SmTe (Fm-3m): theory against experiment

Band gap. Calculations give 0.00 eV with LDA and 0.00 eV with r²SCAN. Experiment gives 0.63 eV.

Lattice constant a. Calculations give 6.269 Å with LDA. In the lab it is 6.594 Å (cubic) and 6.595 Å (NaCl type).

Density. Calculations give 7.493 g/cm³ with LDA and 7.46 g/cm³ with GGA-PBE. Measurements give 6.4391 g/cm³ (NaCl type, powder, 300 K, X-ray diffraction).